Co-Au-Cu compound CoAu2Cu (C2/m, No. 12), under biaxial strain of +2% in the (100) plane by revPBE => net magnetic moment μ 0.43 μ_B/atom
calcium vanadium bismuth oxide Ca5V2BiO10 (P1, No. 1) by PBE+U => net magnetic moment μ 0.17 μ_B/atom
silver vanadium titanium fluoride AgV2TiF11 (C2/m, No. 12) by PBE+U => net magnetic moment μ 0.00 μ_B/atom
VHfTaS6 (P3m1) by LDA => net magnetic moment μ 0.09 μ_B/atom
Mn2AlTaO6 (Fm-3m), on the lattice of Mg2AlTaO6 by PBEsol+U => net magnetic moment μ 1.00 μ_B/atom
europium palladium phosphide EuPd3P (P4/nmm, No. 129) by PBE+U => net magnetic moment μ 1.39 μ_B/atom
bismuth ruthenium iron oxide Bi2RuFeO6 (Pmm2, No. 25), under biaxial strain of +0.5% in the (100) plane by rev-vdW-DF2 (remark: doubtful) => net magnetic moment μ 0.33 μ_B/atom
CuCr4FeS8 (F-43m) by LDA => net magnetic moment μ 0.51 μ_B/atom [lab value: Fe0.5Cu0.5Cr2S4 (alloy, F-43m): saturation moment per atom = 0.4571 μB (4 K, SQUID magnetometry)]